DFT results

Sc2InAl3As6 (Pm) by r²SCAN -> density of states N(E) averaged over approximately EF ± 0.4 eV 0.260 states/eV per atom
LiHf2Ti (P4/mmm) by MACE-MPA-0 (machine-learned potential) -> cell volume per atom 20.2 A^3/atom
diamond-cubic germanium (#227), under 2 GPa by GGA-PBEsol -> mean phonon thermal conductivity κph at a temperature of 300 K 54.75 W/m-K, κl,avg (300 K, no isotope scattering) 61.27 W/m-K; vs measured: Ge (diamond, Fd-3m) at ambient pressure: thermal conductivity = 0.6 W/(cm K)
Mg2CdZn3O6 (P3m1) by GGA-PBEsol -> compression modulus 168 GPa
Pb3HgSTe3 (#6) by GGA-PBEsol -> cell volume per atom 36.5 A^3/atom
Hf4AgN2S (#187) by PET-OMat-S (machine-learned potential) -> lowest optical-branch frequency at the BZ center (negative for an imaginary mode) 55.25 1/cm
gallium arsenate (GaAsO4) (#82) by r²SCAN -> compression modulus 25 GPa
Sr4P2BrI (#166) by PET-OMat-S (machine-learned potential) -> G_VRH 17.17 GPa, Young's modulus E in the Hill approximation 42.87 GPa, elastic stiffness constant C11 58.81 GPa, elastic stiffness constant C12 16.04 GPa, elastic stiffness constant C13 16.50 GPa, elastic stiffness constant C33 42.36 GPa
Ti4IrRh (#123) by r2SCAN-L -> density of states N(E) averaged over approximately EF ± 0.2 eV 0.426 states/eV per atom
lithium oxide (Li2O) (#225), +1.5% strain applied along the [111] axis by GGA-PBEsol -> electron band mass 0.51 m0
MgLaZn (#189) by GGA-PBEsol -> density of states N(E) averaged over approximately EF ± 0.2 eV 0.914 states/eV per atom
PdSi2 (Fm-3m) by r²SCAN -> lattice parameter a 5.773 angstrom, density 5.613 g/cm3, average nearest-neighbor distance ⟨dNN⟩ 2.500 angstrom, average distance from Pd to its 8 nearest neighbors 2.500 angstrom
orthorhombic PtSi (Pnma), +2% uniaxial strain along [001] by mBEEF -> cell volume per atom 14.7 A^3/atom; vs measured: unstrained PtSi (Pnma): volume = 14.79 Å³/atom (diffraction)
YClIBr (#5) by r2SCAN+D3(BJ) (remark: doubtful) -> harmonic mean of the directional hole effective masses 1.365 m0
Ba2NbSnO6 (#225) by MACE-MPA-0 (machine-learned potential) -> cell volume per atom 14.9 A^3/atom
TaVCN (#44) by r²SCAN -> cell volume per atom 10.0 A^3/atom